Formula & Space group & Functional & Result & experiment \\
\hline
Sc1 Si1 Zn11 & C2/m & r²SCAN & real dielectric function ε1(633 nm) -7.8; imaginary part of the dielectric function at 633 nm 43 & - \\
Ba3 Ca1 Pt8 & R3m & r²SCAN & computed band-gap energy (incl. SOC) 0.00 eV & - \\
Cl6 Cr1 K1 Zn1 & P-31c & r2SCAN+U+rVV10 & in-plane (ab) hole effective mass 11 m₀; m*h,∥c 31 m₀ & - \\
Hf1 Li2 S3 & C2/c & r²SCAN & E_coh with spin-orbit coupling 4.71 eV/atom & - \\
ErRh3B2 & P6/mmm & r²SCAN & mean Bader charge on erbium atoms 1.68 e; mean Bader charge on rhodium atoms -0.50 e; mean Bader charge on boron atoms -0.09 e & - \\
Ba1 F12 Nb2 & P1 & r²SCAN & EFG Vzz (Ba) 4.03 ×10²¹ V/m²; asymmetry parameter η of the Ba EFG tensor 0.19; absolute value of the nuclear quadrupole coupling constant of barium 23.0 MHz; highest Ba NQR frequency 11.6 MHz & - \\
Mg1 Pd6 Sb2 & P-62m & r²SCAN & formation energy -0.5 eV/atom & - \\
C3H7N3O3S & P21/c & HSE06 & computed Eg 6.4 eV & - \\
Cl2 O1 Ta1 & C2/m & r2SCAN+rVV10 & formation energy -2.2 eV/atom & Cl2 O1 Ta1 (phase not stated): formation enthalpy = -188 kcal/mol (298 K) \\
B15 Ba1 K7 O30 Y2 & R32 & r²SCAN & cell volume per atom 14 Å^3/atom & volume = 13.92 Å³/atom (296 K, diffraction) \\
Cl3 Cu1 F1 Tl2 & Immm & r2SCAN+U & EFG Vzz (Tl) -2.79 ×10²¹ V/m²; asymmetry parameter η of the Tl EFG tensor 0.25; EFG Vzz (Cu) -20.3 ×10²¹ V/m²; asymmetry parameter η of the Cu EFG tensor 0.50; absolute value of the nuclear quadrupole coupling constant of copper 108 MHz; highest Cu NQR frequency 56.1 MHz & - \\
Fe6 Ge6 Mg1 & Immm & r²SCAN & first-neighbor distance r(Fe–Ge) 2.49 Å; closest Ge–Ge contact distance 2.57 Å; first-neighbor distance r(Mg–Ge) 2.76 Å & - \\
matlockite-type BaBrF & - & r2SCAN+rVV10 shifted to the HSE06 gap & absorption threshold for vertical transitions at α = 1 μm⁻¹ 6.85 eV; computed absorption threshold measured from the band-gap energy 0.79 eV; absorption threshold for vertical transitions at α = 10 μm⁻¹ 7.23 eV; optical absorption coefficient for vertical transitions at a wavelength of 589 nm 0.00 per μm; photovoltaic efficiency limit of a 0.5 μm film from direct optical transitions 0.0 % & - \\
RuRh4Pt7 & P-3m1 & r²SCAN & formation energy 0.0 eV/atom & - \\
Y2IrZn & P21/m & r²SCAN & computed band-gap energy (incl. SOC) 0.00 eV & - \\
As2 Cu5 Sr1 & Immm & r²SCAN & optical reflectivity R at 450 nm 40 %; optical reflectivity R at 550 nm 36 %; optical reflectivity R at 633 nm 30 %; optical reflectivity R at 650 nm 31 % & - \\